LaY2Cd in P4/mmm was studied in HSE06 (remark: doubtful: it includes the strain energy of another functional's geometry), where its ΔE_f equals -0.19 eV/atom. AuInSn2 in P4mm was studied in HISS+SOC (remark: doubtful: it relaxed to a cell whose proportions differ from the given one's by over 8%), where its density of states N(E) averaged over approximately E_F ± 0.2 eV equals 0.387 states/eV per atom and its average electron speed at the Fermi level equals 10.17 10⁵ m/s. cesium hexabromotungstate(IV) (Cs2WBr6) in Fm-3m was studied in HSE06 (remark: doubtful: a missing or small moment may come from starting with too little spin, or none), where its computed electronic band gap equals 0.00 eV. Within LDA, BaCaAs2 in P-6m2 is found to have a lowest zone-center optical phonon frequency (negative if imaginary) of 96.15 cm⁻¹. 1T-titanium(IV) sulfide (-1% [11-20] uniaxial strain) was studied in r2SCAN+D3(BJ), where its density of states N(E) averaged over approximately E_F ± 0.2 eV equals 0.072 states/eV per atom, its E_strain equals 0.904 meV/atom and its axial stress under uniaxial loading (tensile positive) equals -1.447 GPa. MnInNO in Pmc2_1 was studied in PBEsol (remark: not the ground state; without LO-TO splitting), where its ω_max(Γ) equals 503 cm⁻¹. NbNiSi in Imma was studied in rev-vdW-DF2, where its ΔE_f equals -0.65 eV/atom. RbCa2O6At in R-3 was studied in LDA, where its atomic volume equals 16.0 Å³ per atom. SrPdO3 in P6322 was studied in HSE06, where its computed electronic band gap equals 3.43 eV. Within v2-sregTM, Ag2CdSiS4 in Pmn2_1 (under biaxial strain of +2.4% in the (010) plane, other dimensions fixed) is found to have a computed smallest valence-to-conduction band gap at the same k-point of 1.156 eV. Experiment gives unstrained Ag2CdSiS4 (Pmn21) a band gap of 2.56 eV (powder, diffuse reflectance). Within PBEsol, Ag2NaTa3O9 in P-3m1 is found to have a ΔE_f of -2.22 eV/atom. LuScSe2 in P4/mmm was studied in HSE06, where its Debye temperature Θ_D from the average sound velocity equals 260.7 K.